Relaxed structures from a DFT study of interstitial K in GaSb (F-43m)

They can include metastable forms and reference structures, such as a clean host or a free molecule. Learned potentials proposed many of the starting structures, and made any amorphous part.

A periodic cell (Ga27KSb27, charge +1), relaxed in r2SCAN+rVV10 with forces of up to 0.10 eV/Å left:
55
Lattice="9.157 0 -9.157 0 9.157 -9.157 9.157 9.157 0" pbc="T T T"
Ga 18.303 18.304 -18.301
Sb 10.667 10.678 -16.779
Sb 13.708 13.747 -16.849
Sb 16.775 16.785 -16.776
Ga 9.167 6.122 -15.26
Ga 12.183 9.149 -15.257
Sb 10.673 7.637 -13.721
Sb 13.714 10.633 -13.718
Sb 7.612 10.706 -13.724
Sb 16.849 13.745 -13.714
Sb 10.6 13.756 -13.735
K 13.722 13.767 -13.718
Sb 13.734 16.885 -13.724
Ga 9.159 3.038 -12.181
Ga 12.194 6.116 -12.194
Ga 9.15 9.182 -12.231
Ga 15.255 9.152 -12.186
Ga 6.224 6.247 -12.081
Ga 12.093 12.14 -12.083
Sb 10.675 4.58 -10.677
Sb 13.721 7.638 -10.674
Sb 4.563 10.701 -10.682
Sb 16.781 10.676 -10.668
Sb 7.609 13.749 -10.681
Sb 10.674 16.787 -10.671
Sb 7.703 7.725 -10.582
Sb 10.609 10.648 -10.605
Sb 13.747 13.752 -10.594
Ga 12.178 3.039 -9.16
Ga 15.256 6.123 -9.165
Ga 6.114 3.037 -9.131
Ga 3.033 6.123 -9.127
Ga 9.144 6.06 -9.137
Ga 6.046 9.174 -9.137
Ga 12.233 9.18 -9.146
Ga 9.138 12.265 -9.138
Sb 10.591 7.721 -7.695
Sb 7.674 10.638 -7.676
Sb 7.61 4.576 -7.605
Sb 4.563 7.632 -7.607
Sb 13.729 10.704 -7.608
Sb 10.685 13.747 -7.61
Ga 12.089 6.252 -6.209
Ga 6.19 12.122 -6.195
Ga 6.117 0.031 -6.112
Ga 9.138 3.042 -6.105
Ga 3.048 3.068 -6.084
Ga 6.091 6.111 -6.089
Ga 9.137 9.176 -6.048
Sb 4.564 4.598 -4.562
Sb 7.608 7.635 -4.562
Sb 10.683 10.7 -4.562
Ga 3.026 0.023 -3.025
Ga 6.086 3.069 -3.045
Ga 9.125 6.127 -3.029

A periodic cell (Ga64KSb64, charge +1), relaxed in r2SCAN+rVV10:
129
Lattice="-12.2093 0 12.2093 0 12.2093 12.2093 -12.2093 12.2093 0" pbc="T T T"
Ga 0.001 -0.001 -0.001
Ga -3.048 3.046 0
Ga -6.084 6.085 0.029
Ga -9.174 9.174 0.031
Ga -3.049 -0.002 3.049
Ga -6.097 3.051 3.049
Ga -12.207 9.16 3.05
Ga -12.209 15.256 3.049
Ga -9.154 6.103 3.058
Ga -3.049 6.098 3.05
Ga -6.104 9.155 3.058
Ga -9.159 12.208 3.052
Sb -4.575 4.576 4.575
Sb -7.628 7.628 4.58
Sb -10.682 10.682 4.576
Sb -13.734 13.732 4.576
Ga -6.082 0.034 6.084
Ga -9.154 3.057 6.104
Ga -3.047 3.052 6.098
Ga -12.201 6.103 6.103
Ga -6.101 6.101 6.101
Ga -0.028 6.087 6.085
Ga -15.226 9.174 6.084
Ga -9.156 9.156 6.101
Ga -3.057 9.155 6.105
Ga -12.207 12.208 6.099
Ga -6.103 12.201 6.103
Ga -9.174 15.23 6.087
Sb -7.628 4.58 7.629
Sb -10.678 7.628 7.628
Sb -4.58 7.628 7.628
Sb -13.721 10.684 7.631
Sb -7.628 10.678 7.628
Sb -16.78 13.747 7.63
Sb -10.683 13.721 7.631
Sb -13.743 16.785 7.63
Ga -15.233 12.234 9.135
Ga -12.227 15.239 9.134
Ga -9.173 0.032 9.173
Ga -12.206 3.049 9.161
Ga -6.103 3.058 9.154
Ga -15.227 6.082 9.173
Ga -9.157 6.101 9.157
Ga -3.058 6.104 9.154
Ga -12.2 9.154 9.155
Ga -6.101 9.156 9.156
Ga -0.031 9.175 9.175
Ga -9.155 12.199 9.155
Ga -3.052 12.208 9.159
Ga -6.087 15.231 9.174
Ga -18.183 9.28 9.275
Ga -9.274 18.2 9.276
Sb -10.682 4.576 10.683
Sb -13.722 7.63 10.683
Sb -7.628 7.628 10.678
Sb -10.685 10.683 10.685
Sb -4.576 10.682 10.682
Sb -19.835 13.744 10.685
Sb -13.73 13.736 10.683
Sb -7.631 13.722 10.683
Sb -16.785 16.784 10.682
Sb -13.745 19.836 10.684
Sb -16.699 10.767 10.765
Sb -10.761 16.708 10.761
Ga -9.16 3.049 12.208
Ga -12.208 6.099 12.208
Ga -6.103 6.104 12.202
Ga -15.236 9.134 12.231
Ga -9.155 9.155 12.2
Ga -3.05 9.16 12.207
Ga -18.33 12.232 12.232
Ga -12.207 12.207 12.208
Ga -6.099 12.208 12.207
Ga -9.134 15.24 12.228
Ga -15.261 15.263 12.206
Ga -12.229 18.332 12.23
Sb -13.733 4.574 13.733
Sb -16.783 7.63 13.745
Sb -10.683 7.63 13.722
Sb -19.837 10.685 13.744
Sb -13.733 10.681 13.734
Sb -7.63 10.685 13.721
Sb -22.89 13.732 13.734
Sb -16.782 13.735 13.735
Sb -10.682 13.737 13.731
Sb -4.576 13.732 13.734
Sb -19.837 16.783 13.722
Sb -13.733 16.783 13.733
Sb -7.63 16.784 13.744
Sb -16.783 19.837 13.723
Sb -10.684 19.836 13.745
Sb -13.733 22.891 13.733
Ga -9.174 6.084 15.229
Ga -12.229 9.134 15.238
Ga -6.085 9.175 15.228
Ga -9.134 12.233 15.234
Ga -18.332 15.238 15.237
Ga -15.236 18.332 15.236
Ga -15.261 12.206 15.261
Ga -12.205 15.263 15.261
Sb -10.763 10.767 16.701
Sb -16.702 16.703 16.702
Sb -19.838 19.839 16.694
Sb -13.745 7.631 16.783
Sb -16.783 10.682 16.783
Sb -19.836 13.724 16.784
Sb -13.734 13.735 16.782
Sb -7.63 13.746 16.782
Sb -22.892 16.784 16.785
Sb -10.682 16.783 16.785
Sb -13.721 19.837 16.782
Sb -16.785 22.892 16.786
Ga -9.274 9.282 18.188
Ga -18.191 18.192 18.189
Ga -12.232 12.232 18.33
Ga -15.237 15.238 18.332
Sb -13.744 10.685 19.838
Sb -16.784 13.724 19.837
Sb -10.685 13.744 19.835
Sb -19.838 16.7 19.838
Sb -13.72 16.781 19.837
Sb -22.979 19.844 19.836
K -19.835 19.844 19.837
Sb -16.693 19.837 19.836
Sb -19.835 22.985 19.838
Sb -13.733 13.731 22.89
Sb -16.784 16.784 22.892
Sb -22.89 22.893 22.89
Sb -19.834 19.843 22.98

A periodic cell (Ga27KSb27, charge +1), relaxed in HSE06 with forces of up to 0.10 eV/Å left:
55
Lattice="9.157 0 -9.157 0 9.157 -9.157 9.157 9.157 0" pbc="T T T"
Ga 18.303 18.304 -18.301
Sb 10.667 10.678 -16.779
Sb 13.708 13.747 -16.849
Sb 16.775 16.785 -16.776
Ga 9.167 6.122 -15.26
Ga 12.183 9.149 -15.257
Sb 10.673 7.637 -13.721
Sb 13.714 10.633 -13.718
Sb 7.612 10.706 -13.724
Sb 16.849 13.745 -13.714
Sb 10.6 13.756 -13.735
K 13.722 13.767 -13.718
Sb 13.734 16.885 -13.724
Ga 9.159 3.038 -12.181
Ga 12.194 6.116 -12.194
Ga 9.15 9.182 -12.231
Ga 15.255 9.152 -12.186
Ga 6.224 6.247 -12.081
Ga 12.093 12.14 -12.083
Sb 10.675 4.58 -10.677
Sb 13.721 7.638 -10.674
Sb 4.563 10.701 -10.682
Sb 16.781 10.676 -10.668
Sb 7.609 13.749 -10.681
Sb 10.674 16.787 -10.671
Sb 7.703 7.725 -10.582
Sb 10.609 10.648 -10.605
Sb 13.747 13.752 -10.594
Ga 12.178 3.039 -9.16
Ga 15.256 6.123 -9.165
Ga 6.114 3.037 -9.131
Ga 3.033 6.123 -9.127
Ga 9.144 6.06 -9.137
Ga 6.046 9.174 -9.137
Ga 12.233 9.18 -9.146
Ga 9.138 12.265 -9.138
Sb 10.591 7.721 -7.695
Sb 7.674 10.638 -7.676
Sb 7.61 4.576 -7.605
Sb 4.563 7.632 -7.607
Sb 13.729 10.704 -7.608
Sb 10.685 13.747 -7.61
Ga 12.089 6.252 -6.209
Ga 6.19 12.122 -6.195
Ga 6.117 0.031 -6.112
Ga 9.138 3.042 -6.105
Ga 3.048 3.068 -6.084
Ga 6.091 6.111 -6.089
Ga 9.137 9.176 -6.048
Sb 4.564 4.598 -4.562
Sb 7.608 7.635 -4.562
Sb 10.683 10.7 -4.562
Ga 3.026 0.023 -3.025
Ga 6.086 3.069 -3.045
Ga 9.125 6.127 -3.029

A periodic cell (Ga27KSb27, net moment 1 μB), relaxed in HSE06:
55
Lattice="9.157 0 -9.157 0 9.157 -9.157 9.157 9.157 0" pbc="T T T"
Sb 10.666 10.692 -16.778
Sb 13.72 13.752 -16.848
Sb 16.777 16.791 -16.78
Ga 12.179 9.148 -15.262
Sb 10.68 7.636 -13.728
Sb 13.717 10.636 -13.724
Sb 7.62 10.704 -13.724
Sb 10.599 13.756 -13.723
K 13.734 13.773 -13.713
Sb 16.866 13.756 -13.719
Sb 13.734 16.908 -13.712
Ga 9.158 3.044 -12.188
Ga 12.193 6.107 -12.201
Ga 9.15 9.167 -12.237
Ga 15.251 9.152 -12.191
Ga 6.224 6.255 -12.071
Ga 12.088 12.126 -12.081
Sb 10.678 4.583 -10.676
Sb 13.723 7.635 -10.678
Sb 4.563 10.704 -10.67
Sb 16.774 10.69 -10.671
Sb 7.614 13.739 -10.672
Sb 10.668 16.791 -10.669
Sb 7.712 7.742 -10.577
Sb 10.614 10.636 -10.609
Sb 13.73 13.761 -10.581
Ga 12.182 3.047 -9.161
Ga 15.257 6.117 -9.17
Ga 6.101 3.045 -9.128
Ga 3.02 6.117 -9.119
Ga 9.144 6.069 -9.144
Ga 6.047 9.165 -9.139
Ga 12.232 9.171 -9.147
Ga 18.299 9.157 -9.147
Ga 9.143 12.238 -9.141
Sb 10.598 7.723 -7.689
Sb 7.676 10.633 -7.674
Sb 7.613 4.584 -7.608
Sb 4.556 7.636 -7.605
Sb 13.729 10.7 -7.61
Sb 10.677 13.739 -7.609
Ga 12.088 6.253 -6.204
Ga 6.201 12.12 -6.202
Ga 6.113 0.03 -6.11
Ga 9.13 3.048 -6.102
Ga 3.043 3.057 -6.088
Ga 0.01 6.118 -6.111
Ga 6.085 6.107 -6.093
Ga 9.139 9.171 -6.056
Sb 4.567 4.587 -4.561
Sb 7.607 7.636 -4.564
Sb 10.678 10.701 -4.561
Ga 3.021 0.031 -3.022
Ga 6.088 3.055 -3.043
Ga 9.117 6.119 -3.028

A periodic cell (Ga27KSb27, charge +1), relaxed in DD-RSH-CAM:
55
Lattice="9.157 0 -9.157 0 9.157 -9.157 9.157 9.157 0" pbc="T T T"
Ga 18.303 18.304 -18.301
Sb 10.667 10.678 -16.779
Sb 13.708 13.747 -16.849
Sb 16.775 16.785 -16.776
Ga 9.167 6.122 -15.26
Ga 12.183 9.149 -15.257
Sb 10.673 7.637 -13.721
Sb 13.714 10.633 -13.718
Sb 7.612 10.706 -13.724
Sb 16.849 13.745 -13.714
Sb 10.6 13.756 -13.735
K 13.722 13.767 -13.718
Sb 13.734 16.885 -13.724
Ga 9.159 3.038 -12.181
Ga 12.194 6.116 -12.194
Ga 9.15 9.182 -12.231
Ga 15.255 9.152 -12.186
Ga 6.224 6.247 -12.081
Ga 12.093 12.14 -12.083
Sb 10.675 4.58 -10.677
Sb 13.721 7.638 -10.674
Sb 4.563 10.701 -10.682
Sb 16.781 10.676 -10.668
Sb 7.609 13.749 -10.681
Sb 10.674 16.787 -10.671
Sb 7.703 7.725 -10.582
Sb 10.609 10.648 -10.605
Sb 13.747 13.752 -10.594
Ga 12.178 3.039 -9.16
Ga 15.256 6.123 -9.165
Ga 6.114 3.037 -9.131
Ga 3.033 6.123 -9.127
Ga 9.144 6.06 -9.137
Ga 6.046 9.174 -9.137
Ga 12.233 9.18 -9.146
Ga 9.138 12.265 -9.138
Sb 10.591 7.721 -7.695
Sb 7.674 10.638 -7.676
Sb 7.61 4.576 -7.605
Sb 4.563 7.632 -7.607
Sb 13.729 10.704 -7.608
Sb 10.685 13.747 -7.61
Ga 12.089 6.252 -6.209
Ga 6.19 12.122 -6.195
Ga 6.117 0.031 -6.112
Ga 9.138 3.042 -6.105
Ga 3.048 3.068 -6.084
Ga 6.091 6.111 -6.089
Ga 9.137 9.176 -6.048
Sb 4.564 4.598 -4.562
Sb 7.608 7.635 -4.562
Sb 10.683 10.7 -4.562
Ga 3.026 0.023 -3.025
Ga 6.086 3.069 -3.045
Ga 9.125 6.127 -3.029

A periodic cell (Ga27KSb27, net moment 1 μB), relaxed in DD-RSH-CAM:
55
Lattice="9.157 0 -9.157 0 9.157 -9.157 9.157 9.157 0" pbc="T T T"
Sb 10.666 10.692 -16.778
Sb 13.718 13.753 -16.84
Sb 16.777 16.789 -16.78
Ga 12.181 9.15 -15.26
Sb 10.681 7.633 -13.732
Sb 13.714 10.647 -13.726
Sb 7.62 10.704 -13.726
Sb 10.606 13.756 -13.725
K 13.736 13.775 -13.712
Sb 16.861 13.758 -13.719
Sb 13.735 16.905 -13.711
Ga 9.156 3.045 -12.19
Ga 12.193 6.107 -12.201
Ga 9.151 9.165 -12.242
Ga 15.248 9.156 -12.193
Ga 6.228 6.259 -12.068
Ga 12.086 12.125 -12.076
Sb 10.678 4.581 -10.677
Sb 13.724 7.633 -10.68
Sb 4.561 10.705 -10.67
Sb 16.774 10.69 -10.671
Sb 7.613 13.739 -10.673
Sb 10.667 16.79 -10.669
Sb 7.718 7.749 -10.571
Sb 10.608 10.63 -10.605
Sb 13.73 13.764 -10.587
Ga 12.183 3.049 -9.159
Ga 15.256 6.115 -9.167
Ga 6.099 3.046 -9.131
Ga 3.021 6.114 -9.121
Ga 9.144 6.065 -9.145
Ga 6.041 9.163 -9.139
Ga 12.236 9.171 -9.147
Ga 18.299 9.157 -9.146
Ga 9.144 12.24 -9.14
Sb 10.592 7.728 -7.695
Sb 7.68 10.627 -7.68
Sb 7.612 4.582 -7.608
Sb 4.553 7.634 -7.604
Sb 13.73 10.7 -7.609
Sb 10.678 13.739 -7.609
Ga 12.087 6.259 -6.205
Ga 6.207 12.119 -6.205
Ga 6.113 0.028 -6.11
Ga 9.132 3.05 -6.101
Ga 3.043 3.057 -6.088
Ga 0.008 6.116 -6.11
Ga 6.085 6.107 -6.093
Ga 9.139 9.171 -6.052
Sb 4.567 4.587 -4.562
Sb 7.606 7.634 -4.562
Sb 10.679 10.701 -4.56
Ga 3.022 0.029 -3.021
Ga 6.088 3.055 -3.043
Ga 9.12 6.117 -3.029
